DFT results

Compound	Space group	System	Functional	Remark	Work function φ [eV]	measured
WMoTe4	-	point defect Bi_Te (next to 2 Mo and 1 W) in a sheet, site fraction 1/24	r²SCAN	-	4.93	-
LaCoSi	P4/nmm	(100) slab, 10.0 Å slab	optB86b-vdW	-	3.12	LaCoSi (P4/nmm): work function 2.7 eV
CdSnAs2	R-3m	(11-20) slab, 6.0 Å slab	rSCAN	-	4.65	-
GaSb	I-4m2	(100) slab, 11.1 Å slab	RPBE+D3	-	4.18	GaSb (F-43m): work function 4 eV (single crystal, (100) face, p-type)
rock salt ZrN	Fm-3m	(110) slab, 8.0 Å slab	GGA-PBE	-	2.91	ZrN (Fm-3m): work function 3.9 eV
Na2MgSn	P63/mmc	(10-10) surface, 13.0 Å film	SCAN	-	3.35	-
hexagonal FeSe	P63/mmc	(11-20) slab, 7.7 Å slab	LDA	-	5.28	FeSe (P4/nmm): work function 5.05 eV (on the (001) face, by laser photoemission, on a cleaved crystal)
HfZr3O8	Immm	(010) slab, 3.5 Å slab	GGA-PBE	-	5.77	-
Ti2CoNiSi2	Pmn21	(100) slab, 5.5 Å slab	GGA-PBE	-	4.47	-
LiGa3	Pm-3m	(111) surface, 4.6 Å film	SCAN	-	4.13	-
4H-NbSe2	P-6m2	two-dimensional crystal, 5-layer	optB88-vdW	-	5.85	NbSe2 (P63/mmc): work function 5.9 eV
CoNiSi4	-	(11-20) thin film, approximately 9 Å thick, {110} in cubic notation, with iridium replacing the outermost cobalt	GGA-PBE	-	4.82	-
C40 TaSi2	P6422	(0001) surface, 8.7 Å film	GGA-PBE	-	4.17	TaSi2 (P6222): work function 4.71 eV (298 K)
B2 CoFe	-	(110) slab, 7.9 Å slab	GGA-PBEsol	-	5.01	-
NiPt	P-6m2	(11-20) slab, 9.4 Å slab	r²SCAN	-	4.80	-
PdNiGe2	Pmn21	(100) slab, 3.5 Å slab	GGA-PBE	-	4.80	-
NbN	-	(11-20) film, about 9 Å thick, with Ta for the outermost Nb	LDA	-	4.72	-
Au	-	(311) thin film, ~12 Å thick, outermost Au replaced by Al	GGA-PBE	-	4.60	-
Co2AlSi2	P-3m1	(0001) surface, 9.3 Å film	GGA-PBEsol	-	4.91	-
AuCuSn2	Imm2	(010) slab, 10.7 Å slab	r²SCAN	-	4.57	-
FePtNi2	Pmmm	(110) slab, 4.2 Å slab	GGA-PBEsol	-	5.22	-
VNi3Te8	C2/m	sheet, 1 layer	HSE	doubtful: this k-mesh is coarse for a metal	4.96	-
FeB	-	(001) film, about 8 Å thick	r²SCAN	doubtful	4.63	-
Ta2NbSi6	-	(001) thin film, ~13 Å thick ({0001} of the parent hexagonal lattice), outermost Ta replaced by W	GGA-PBEsol	-	4.56	-
Cu	-	(111) thin film, thickness ≈ 10 Å	GGA-PBEsol	-	4.92	-
CaSi	-	(001) thin film, ~10 Å thick, outermost Ca replaced by Sr	GGA-PBE	-	2.22	-
MnP-type NiSi	Pnma	(001) slab, 11.2 Å slab	GGA-PBEsol	-	4.53	NiSi (Pnma): work function 4.84 eV (approximate value)
Li3In	Fm-3m	(110) surface, 9.4 Å film	RPBE	-	3.51	-
CrB-type VB	-	(001) slab, 8.9 Å slab	GGA-PBE	-	3.93	-
ZrSi2	Fddd	(001) slab, 8.9 Å slab	RPBE	-	3.21	ZrSi2 (Cmcm): work function 3.9 eV (approximate mid-value of reported values)
SiS2	-	point defect Ga_Si in a sheet, site fraction 1/8	GGA-PBE	-	6.54	-
CsCl-type ScAg	-	(110) slab, 7.2 Å slab	r2SCAN+rVV10	-	3.71	-